Computed values

triclinic AlCsC2S5O (No. 1); DFT-HSE06; theoretical VBM–CBM gap 1.85 eV
orthorhombic Ta-Ni-Cu compound TaNi2Cu (No. 47); OFR2; theoretical VBM–CBM gap 0.00 eV
monoclinic SnTiS2Se2 (No. 5); DFT-PBEsol; theoretical VBM–CBM gap 0.49 eV
wurtzite germanium carbide; DFT-HSE06; theoretical VBM–CBM gap 3.25 eV
trigonal Sn2PtS6 (tin platinum sulfide) (No. 164), cell parameters taken from Sn2PtSe6; rev-vdW-DF2; theoretical VBM–CBM gap 0.34 eV
trigonal ScNaTe2 (scandium sodium telluride) (No. 164); evGW@r2SCAN; theoretical VBM–CBM gap 2.46 eV; vs observed: ScNaTe2 (R-3m): band gap = 1.2 eV (powder, optical absorption)
monoclinic Ti-Al compound Ti5Al2 (No. 12), at a pressure of 3 GPa; HISS; theoretical VBM–CBM gap 0.00 eV
Ti4Co3Cu (Pmmm), +4.5% shear strain between [100] and [010]; DFT (LDA); theoretical VBM–CBM gap 0.00 eV
trigonal HfTiS4 (hafnium titanium sulfide) (No. 164), +2.4% (0001) biaxial strain; rev-vdW-DF2; theoretical VBM–CBM gap 0.29 eV
orthorhombic potassium niobate (No. 38), shear strain of +3.38% between the [001] and [100] directions; GW (G0W0@r2SCAN); theoretical VBM–CBM gap 3.64 eV
MgPt5P (P4/mmm); DFT-HSE06; theoretical VBM–CBM gap 0.00 eV
rhombohedral FeInB2O6 (No. 148), under uniaxial strain of +1% in the [11-20] direction; PBEsol+DMFT (remark: not the ground state); theoretical VBM–CBM gap 4.62 eV
cubic Ba-Sc-Mg compound BaSc2Mg (No. 225); SCAN; theoretical VBM–CBM gap 0.00 eV
OCl2 (I41/amd); evGW0@r2SCAN; theoretical VBM–CBM gap 4.38 eV
monoclinic NaAuS2 (sodium gold sulfide) (No. 12); DFT-HSE06; theoretical VBM–CBM gap 0.76 eV
rhombohedral CaSrNBr (No. 166); TASK; theoretical VBM–CBM gap 3.30 eV
V4NiPd (Cmmm), -1.5% biaxial strain in the (001) plane; rMS-RPBEl; theoretical VBM–CBM gap 0.00 eV
monoclinic ZnCu2GeTe3S (No. 8); DFT-HSE06; theoretical VBM–CBM gap 0.49 eV
tetragonal InAgGeSe4 (No. 82); PBEsol0; theoretical VBM–CBM gap 2.41 eV; vs observed: InAgGeSe4 (tetragonal): band gap = 1.58 eV
nadorite (PbSbO2Cl); DFT (LDA); theoretical VBM–CBM gap 1.77 eV
In2Si2O7 (P21/c); DFT-HSE06; theoretical VBM–CBM gap 4.67 eV
orthorhombic V2GeSi3 (No. 38), cell parameters taken from W2GeSi3; r2SCAN+rVV10; theoretical VBM–CBM gap 0.00 eV
monoclinic AlGaB2N4 (No. 6), +1.5% (010) biaxial strain; r2SCAN-L; theoretical VBM–CBM gap 3.80 eV
NaMoTl2F6 (Fm-3m), +2% biaxial strain in the (111) plane; DFT-HSE06; theoretical VBM–CBM gap 2.70 eV
monoclinic YCO (No. 12); DFT-HSE06; theoretical VBM–CBM gap 4.45 eV
Co2HfSi2 (I4/mmm), at 2 GPa; DFT-PBEsol; theoretical VBM–CBM gap 0.00 eV
wurtzite CdTe (P63mc), at 8 GPa; DFT-HSE06; theoretical VBM–CBM gap 2.05 eV; vs observed: CdTe (P63mc): band gap = 1.47 eV (film, UV-Vis absorption)
monoclinic ScYLi2SeS3 (No. 6); DFT-HSE06; theoretical VBM–CBM gap 2.55 eV
cubic magnesium gallium selenide (No. 227); DFT-r2SCAN; theoretical VBM–CBM gap 1.12 eV; vs observed: MgGa2Se4 (defect chalcopyrite-like, tetragonal, I-4): band gap = 2.96 eV (powder, 300 K, UV-Vis-NIR diffuse reflectance)
orthorhombic HfZrSi2 (hafnium zirconium silicide) (No. 38), cell parameters taken from HfZrGa2; DFT-HSE06; theoretical VBM–CBM gap 0.00 eV
PbHg2ZnTe4 (P3m1); r2SCAN0 (remark: doubtful: the step to a band edge, which was taken from another method's bands, may not hold here); theoretical VBM–CBM gap 1.52 eV
tetragonal cesium hydrosulfide (No. 87); SCAN0; theoretical VBM–CBM gap 5.53 eV